With hybrid DFT (HSE06), we obtain for La3FeNiAu2 [No. 8] (remark: not the ground state) a magnetic moment of 0.4 μB/atom.
Calculations on FePbF6 [No. 225] with DFT (PBEsol) yield a magnetic moment of 0.5 μB/atom.
In the lab, MnAlGe (Cu2Sb type, P4/nmm) at ambient pressure shows a saturation moment per atom of 0.567 μB. Calculations on Cu2Sb-type MnAlGe [P4/nmm] (at 20 GPa) with DFT-LDA yield a magnetic moment of 0.6 μB/atom.
Calculations on wolframite-type NiMoO4 (+2% (010) biaxial strain, out-of-plane dimension fixed) with optB88-vdW (remark: not the ground state) yield a magnetic moment of 0.3 μB/atom.
Calculations on MnSnF6 [No. 225] with DD-r²SCANH (remark: not the ground state) yield a magnetic moment of 0.6 μB/atom.
With r²SCAN-L, we obtain for CuSiO3 [No. 51] (+1% (001) biaxial strain, out-of-plane dimension fixed) (remark: not the ground state) a magnetic moment of 0.2 μB/atom.
With DFT (r2SCAN), we obtain for VCl3 [No. 167] a magnetic moment of 0.5 μB/atom.
With hybrid DFT (HSE06), we obtain for ScFe [No. 221] a magnetic moment of 0.8 μB/atom.
Calculations on CrCo4 [No. 87] with r²SCAN+rVV10 (remark: doubtful) yield a magnetic moment of 0.9 μB/atom.
Calculations on MnCu4In [No. 216] with DFT (PBEsol) yield a magnetic moment of 0.7 μB/atom.
Calculations on Ba2MnTeO6 [No. 225] (biaxially strained by +0.75% in the (001) plane) with DFT (PBEsol) (remark: not the ground state) yield a magnetic moment of 0.5 μB/atom.
With mBEEF, we obtain for Ta5Fe [No. 123] (biaxially strained by +2.4% in the (100) plane) a magnetic moment of 0.1 μB/atom.
Calculations on Pt2CoNi [No. 12] with DFT (PBEsol) yield a magnetic moment of 0.8 μB/atom.
With DFT (r2SCAN), we obtain for BaSrLaRuO6 [No. 146] (uniaxial strain ∥ [11-20]: +3%) (remark: not the ground state) a magnetic moment of 0.3 μB/atom.
With PBEsol+U, we obtain for PrGaSe2 [Pm] a magnetic moment of 0.5 μB/atom.
With AM05, we obtain for NaRhF6 [R-3] a magnetic moment of 0.2 μB/atom.
With DFT (r2SCAN), we obtain for TiFe2Co2Au [Imm2] (+2% biaxial strain in the (001) plane, other dimensions held) (remark: doubtful) a magnetic moment of 1.2 μB/atom.
In experiments on unstrained MnGaGe (P4/nmm), the saturation moment per atom is 0.5533 μB (4.2 K, saturation magnetization). With DFT (PBEsol), we obtain for MnGaGe [No. 129] (-3.6% (100) biaxial strain, out-of-plane dimension fixed) a magnetic moment of 0.5 μB/atom.
Calculations on LiCo2GaSe4 [No. 121] with SCAN+rVV10 yield a magnetic moment of 0.0 μB/atom.
With r²SCAN+SOC, we obtain for WFe3 [No. 221] a magnetic moment of 1.0 μB/atom.
When Ni (Fm-3m) is measured, the saturation moment per atom is 0.6 μB (bulk). With HSE12, we obtain for hexagonal close-packed Ni a magnetic moment of 1.0 μB/atom.
With hybrid DFT (HSE06), we obtain for Ta2FeCoNi4 [No. 65] (remark: doubtful: the cell isn't fully relaxed) a magnetic moment of 0.6 μB/atom.
Measurements on FePd3 (Cu3Au type, Pm-3m) find a saturation moment per atom of 1.1 μB (polycrystal, atomically ordered, extrapolated to 0 K, magnetisation). With PBEsol+SOC, we obtain for FePd3 [No. 166] a magnetic moment of 1.1 μB/atom.
Calculations on WFe2Ni [No. 123] (P = 5 GPa) with WC yield a magnetic moment of 0.4 μB/atom.
With DFT (r2SCAN), we obtain for Cu2CoHfSe4 [No. 121] a magnetic moment of 0.0 μB/atom.
With N12, we obtain for Mn2Al3 [No. 139] a magnetic moment of 0.5 μB/atom.
With DFT (PBEsol), we obtain for Fe3GaSi2 [No. 191] (+1.6% (0001) biaxial strain, out-of-plane dimension fixed) a magnetic moment of 0.0 μB/atom.
Calculations on Ni5Pd [No. 155] with hybrid DFT (HSE06) yield a magnetic moment of 0.8 μB/atom.
Measurements on unstrained Co2B (I4/mcm) find a saturation moment per atom of 0.5222 μB (single crystal, easy-axis spontaneous magnetization from Arrott-Belov plots). Calculations on Co2B [I4/mcm] (+1.6% biaxial strain in the (001) plane, other dimensions held) with optB88-vdW yield a magnetic moment of 0.6 μB/atom.
Calculations on CaCo2O6 [No. 162] (lattice fixed to that of CaIr2O6) with hybrid DFT (HSE06) yield a magnetic moment of 0.4 μB/atom.
With r²SCAN+SOC, we obtain for Ba2GdSbO6 [No. 225] a magnetic moment of 0.7 μB/atom.
Calculations on MnCuZn6 [No. 123] (biaxially strained by +1% in the (001) plane) with DFT (r2SCAN) yield a magnetic moment of 0.4 μB/atom.